Calculated properties

Crystal	Symmetry	System	Theory	Remark	Result	experiment
Ni	Fm-3m	-	PBEsol	-	DOS within ~0.2 eV of E_F 1.643 states/eV per atom; average electron speed at the Fermi level 2.885 10⁵ m/s; near-E_F spin polarization -79.76 %; G_H 107.5 GPa; Young's modulus (Voigt–Reuss–Hill average) 278.4 GPa; elastic constant C11 315.2 GPa	shear modulus = 76 GPa (fcc), Young's modulus = 210 GPa (298 K), C11 = 250 GPa (298 K)
L10 TiGa	P4/mmm	-	PBEsol	-	lattice constant a 2.780 Å; c-axis length 3.903 Å; calculated density 6.474 g/cm3; average distance from each atom to its closest neighbor 2.770 Å; minimum first-shell coordination distance d_min of Ga 2.770 Å; maximum distance from Ga to its first-shell neighbors 2.780 Å	-
ordered W0.5Mo0.5N	No. 156	under biaxial strain of +1.5% in the (10-10) plane	LDA	-	volume 11.5 A^3/atom	-
Cs2LiLaCl6	No. 123	(001) plane strained biaxially by -3%, remaining dimensions unchanged	PBE	-	elastic strain energy 10.94 meV per atom; average in-plane stress (σ_xx + σ_yy)/2 (tensile > 0) -1.572 GPa	-
GeBiSb3Te7	No. 156	uniaxial strain ε = -1.6% along [1-100]	PBE0@PBE	doubtful: the step to a band edge, which was taken from another method's bands, may not hold here	theoretical bandgap 0.76 eV	-
Sc2YN3	I4/mmm	-	PBEsol	-	volume 12.3 A^3/atom	-
Fe3Li3Se4	No. 8	-	PBEsol	not the ground state	formation energy per atom -0.42 eV atom⁻¹	-
Co3CuTe4	No. 10	-	LDA	-	theoretical bandgap 0.00 eV	-
CdZnGeO4	Pmc21	-	CHGNet 0.3.0 (machine-learned potential)	-	lowest zone-center optical phonon frequency (negative if imaginary) 50.22 1/cm	-
Cs2MoNaF6	Fm-3m	+2.4% biaxial strain in the (111) plane	PBE	-	lowest zone-center optical phonon frequency (negative if imaginary) 60.75 1/cm	-
Ba2BiTaO6	No. 123	at the lattice parameters of Sr2BiTaO6	PBE	-	average distance from each atom to its closest neighbor 2.248 Å; mean distance d_avg of the 12 nearest atoms from the Ba site 3.027 Å	-
Mn2Sb	No. 129	magnetic moments reversed on every other (100) plane	PBEsol	-	volume 14.8 A^3/atom	Mn2Sb (P4/nmm): volume = 18.17 Å³/atom (diffraction)